DFT results

compound & symmetry & case & method & remark & calculated band gap [eV] & experiment \\
\hline
cubic SrHF & F$\bar{4}$3m & -0.75% (001) biaxial strain & GW (G₀W₀@PBE) & - & 7.38 & - \\
trigonal AgLiB$_2$Si$_2$ & P$\bar{3}$m1 & under an applied pressure of 4.5 GPa & WC & - & 0.00 & - \\
Nb3V2CN4 & R-3m & - & DFT (LDA) & - & 0.00 & - \\
CoNiCu4 & R-3m & - & DFT-r2SCAN & - & 0.00 & - \\
alpha-BeI2 & Ibam & - & DFT-HSE06 & - & 4.77 & - \\
monoclinic Al$_6$N$_3$PAs$_2$ & Cm & uniaxial [001] strain of -3% & DFT-PBEsol & doubtful: the gap is so narrow that the bands may be crossed or inverted & 0.02 & - \\
rhombohedral HTaO$_3$ & R3c & - & PBE0@PBE & - & 4.95 & HTaO3 (phase not stated): optical gap 4.7 eV (powder, described as N-doped, UV-vis diffuse reflectance) \\
cubic ZrO$_2$ & - & - & DFT-HSE06 & - & 4.97 & band gap 5.8 eV (cubic fluorite, indirect) \\
2H-SiC & - & uniaxial [0001] strain of -1% & HSE06@PBE & - & 3.29 & unstrained SiC (2H, P63mc): band gap 3.33 eV \\
Cd7S5Se2 & R3m & - & DFT-PBE & - & 0.54 & - \\
tetragonal ordered Hf$_{0.5}$Ti$_{0.5}$O$_2$ & P$\bar{4}$2$_1$m & +1.2% (001) biaxial strain & DFT-PBE & - & 2.35 & Hf0.5Ti0.5O2 (orthorhombic, Pbcn): optical gap 3.42 eV (nanostructure, nanocrystalline sputtered film, allowed indirect transition, optical transmission) \\
rhombohedral CdCl$_2$ & R$\bar{3}$m & -1.5% (0001) biaxial strain & DFT-HSE06 & - & 4.67 & unstrained CdCl2 (R-3m): band gap 6.4 eV (single crystal, near-normal-incidence reflectance) \\